Computed values

Rb2Sn2O3 (space group R-3m) by DFT (r2SCAN) => V/N 23 Å^3/atom [lab value: volume 23.07 Å³/atom (diffraction)]
trirutile nickel antimonate by DFT (r2SCAN) => V/N 11 Å^3/atom
LaBrO₄C (space group Amm2, No. 38) by DFT (r2SCAN) => V/N 17 Å^3/atom
Rb₃Mn₂F₉ (rubidium manganese fluoride) (space group C2, No. 5) by r2SCAN+U => V/N 16 Å^3/atom
Cs₂BaEuI₆ (cesium barium europium iodide) (space group R3, No. 146) by DFT (PBE) => V/N 58 Å^3/atom
Li4CuFe3O8 (space group R-3m) by r2SCAN+U => V/N 9 Å^3/atom
arsenic trioxide (space group I4̄3d, No. 220) by HSE06+D3 => V/N 16 Å^3/atom [lab value: As2O3 (P21/c): volume 16.34 Å³/atom (298 K, diffraction)]
FrFeSn₂O₆ (francium iron tin oxide) (space group P1̄, No. 2) by r2SCAN+U => V/N 19 Å^3/atom
Bi₂AlI₅ (bismuth aluminum iodide) (space group P2₁/m, No. 11) by r2SCAN+rVV10 => V/N 42 Å^3/atom
NiTeO₄ (space group P2₁/c, No. 14) by DFT (r2SCAN) => V/N 11 Å^3/atom
KRhHg3 (space group Pm-3m) by DFT (PBE) => V/N 30 Å^3/atom
Ni2NbIn (space group Fm-3m) by DFT (r2SCAN) => V/N 14 Å^3/atom
scandium oxybromide (space group Pmmn, No. 59) by r2SCAN+rVV10 => V/N 20 Å^3/atom [lab value: volume 20.36 Å³/atom (293 K, diffraction)]
Ba3CaRu2O9 (space group P63/mmc) by DFT (r2SCAN) => V/N 15 Å^3/atom [lab value: volume 14.60 Å³/atom (diffraction)]
La2Ni2I (space group P63/mmc) by r2SCAN+rVV10 => V/N 26 Å^3/atom
KPdF₃ (potassium palladium fluoride) (space group Pm3̄m, No. 221) by hybrid DFT (HSE06) => V/N 16 Å^3/atom
EuSnF7 (space group P21) by DFT (r2SCAN) => V/N 16 Å^3/atom [lab value: volume 15.08 Å³/atom (293 K, diffraction)]
Ta₂NbB₆ (tantalum niobium boride) (space group P6/mmm, No. 191) by DFT (r2SCAN) => V/N 9 Å^3/atom
Mn3Fe2O8 (space group C2/m) by r2SCAN+U => V/N 12 Å^3/atom
Ti₂CrC₃ (titanium chromium carbide) (space group P3̄m1, No. 164) by DFT (r2SCAN) => V/N 10 Å^3/atom
RbScHfO4 (space group C2/m) by hybrid DFT (HSE06) => V/N 15 Å^3/atom
Cs₁₂Ag₆F₁₉ (cesium silver fluoride) (space group P2₁/m, No. 11) by DFT (r2SCAN) => V/N 23 Å^3/atom
Ba₃Si₂O₇ (space group C2/m, No. 12) by hybrid DFT (HSE06) => V/N 16 Å^3/atom
W₂Mo₃S₁₀ (tungsten molybdenum sulfide) (space group Cm, No. 8) by r2SCAN+rVV10 => V/N 18 Å^3/atom